Calculated properties

With r²SCAN, we obtain for Ir2Si3S3 (space group R-3) a net magnetic moment μ of 0.00 μB per atom.
With r²SCAN, we obtain for ordered Rb₀.₅Li₀.₅Ba₀.₅Ca₀.₅H₃ (space group R3, rhombohedral) a volume per atom of 15.6 A^3/atom.
Experiment gives GeSe0.75S0.25 (alloy, Pnma) a band gap of 1.27 eV (nanostructure, diffuse reflectance). With HSE06, we obtain for ordered GeSe₀.₇₅S₀.₂₅ (space group P6₃mc, hexagonal) a calculated electronic band gap of 0.35 eV.
With r²SCAN+rVV10, we obtain for the (001) surface of Cu2Te3 (space group C2/m) a surface energy per unit area of 0.34 J m⁻².
With r²SCAN+rVV10, we obtain for TaNa₃Te₄ (space group Pmn2₁, orthorhombic) a formation energy of -0.75 eV per atom.
Calculations on Mg7Nb18O36 (space group Pm) with r²SCAN yield a net magnetic moment μ of 0.00 μB per atom.
Calculations on Ba3PbBi4O12 (space group P1) with PBE0 yield a calculated electronic band gap of 1.71 eV.
With r²SCAN+rVV10, we obtain for ZnInGa2As3Te (space group Cmc21) an elastic shear modulus of 33 GPa and a modulus of elasticity in tension of 85 GPa.
With r²SCAN, we obtain for the (121) surface of Li2Mg2Nb5Ir5Zn4Ga2 (space group Imm2) (remark: may be polar) a surface energy per unit area of 1.91 J m⁻².
With the study of adsorption in BEEF-vdW (on RPBE's structures), we obtain for the (201) surface of MgAg6In (space group P4/mmm) a BEEF-vdW ensemble uncertainty in the H adsorption energy of 0.07 eV, a BEEF-vdW ensemble uncertainty in the Cl adsorption energy of 0.18 eV and a spread of the difference between the H* and Cl* binding energies across the BEEF-vdW ensemble of 0.18 eV.
With r²SCAN, we obtain for H in an interstitial position in TaTi₇C₈ (space group Fm-3m, cubic) (remark: in a cell of 16 atoms) a single-atom hydrogen binding energy in the host of -1.13 eV and a volume change on inserting one H atom of 2.6 Å^3.
With r²SCAN+D4, we obtain for TiAlTeSe₂Cl (space group P-3m1, trigonal) a bulk elastic modulus of 25 GPa.
Calculations on a neutral O vacancy defect in NiGeO₆H₆ (space group P-1, triclinic) with r²SCAN+U yield a vacancy-induced change in total magnetic moment of 0.00 μ_B.
With r²SCAN, we obtain for Ni2GaGe2 (space group P-3m1) a bulk elastic modulus of 124 GPa.
Calculations on TaKSe₂ (space group P6₃/mmc, hexagonal) with r²SCAN+rVV10 yield a mass per unit volume of 7.04 g cm⁻³, an E_compound − E_competing phases of 62 meV per atom and an energy of cohesion of 4.73 eV per atom.
With r²SCAN, we obtain for CsDy2Ru6Ge4As2 (space group I4/mmm) a mass per unit volume of 8.31 g cm⁻³, an E_compound − E_competing phases of 3 meV per atom and a DOS(EF) of 0.28 per eV per atom.
With r²SCAN, we obtain for Sr₄GeTe₂(100) surface (space group I-42d, tetragonal) a surface energy per unit area of 0.51 J m⁻².
With r²SCAN, we obtain for Y₂GeWO₈ (space group I-4m2, tetragonal) a volume per atom of 13.8 A^3/atom.
With r²SCAN+rVV10, we obtain for Be₃Se₂S (space group Imm2, orthorhombic) a mass per unit volume of 3.73 g cm⁻³, an E_compound − E_competing phases of 9 meV per atom and an energy of cohesion of 4.39 eV per atom.
With PBEsol, with faces that a learned potential relaxed and DFT didn't, we obtain for Mg₄Bi₂O₉ (space group P-3c1, trigonal) an E_f (5 nm NP, from slabs relaxed by MLIP, not DFT) of -1.780 eV per atom.
With r²SCAN+rVV10, we obtain for BiPtSr₂ (space group Fm-3m, cubic) a net magnetic moment μ of 0.00 μB per atom.
Calculations on Al₁₆Cu₁₆Si₄O₄₁ (space group Cm, monoclinic) with r²SCAN+U+rVV10 (remark: the magnetic order is undecided) yield a maximum local magnetic moment of 0.74 μ_B, a saturation magnetization of 0.03 T, an absolute value of the spin polarization at EF of 100 % and an energetic preference for ferromagnetism over the lowest-lying alternative ordering of -1 meV per magnetic atom.
As measured, AgBiO3 (ilmenite-type, R-3) has a density of 8.18 g/cm³ (296 K, from unit cell, neutron powder diffraction). With r²SCAN, we obtain for AgBiO3 (space group Im-3) a mass per unit volume of 8.58 g cm⁻³, an energy of cohesion of 3.42 eV per atom and a DOS(EF) of 0.391 per eV per atom.
Calculations on In8ZrRu(BO3)10 (space group P-1) with r²SCAN yield an elastic shear modulus of 77 GPa and a modulus of elasticity in tension of 203 GPa.
With r²SCAN, we obtain for MoIn₁₈N₂₀ (space group Pmn2₁, orthorhombic) a formation energy of -0.09 eV per atom.
With r²SCAN, we obtain for La₃₂BaCsAs₃₀(001) surface (space group P422, tetragonal) a surface energy per unit area of 0.74 J m⁻².
With r²SCAN, we obtain for WMoB (space group Fmmm) a mass per unit volume of 13.18 g cm⁻³, an E_compound − E_competing phases of 47 meV per atom, an energy of cohesion of 6.89 eV per atom and a DOS(EF) of 0.60 per eV per atom.
Calculations on Ta₅CN₄ (space group Amm2, orthorhombic) with r²SCAN yield a maximum local magnetic moment of 0.03 μ_B, a saturation magnetization of 0.03 T and an absolute value of the spin polarization at EF of 9 %.
Calculations on ThTc (space group Cmcm) with r²SCAN yield an elastic shear modulus of 13 GPa and a modulus of elasticity in tension of 38 GPa.
Calculations on BaThS3 (space group Pnma) with r²SCAN yield an elastic shear modulus of 25 GPa and a modulus of elasticity in tension of 66 GPa.
With r²SCANh, we obtain for Mg₂AsN₃ (space group Cmc2₁, orthorhombic) a calculated electronic band gap of 4.09 eV.
With r²SCAN, we obtain for BeKN (space group Cmce, orthorhombic) a bulk elastic modulus of 59 GPa.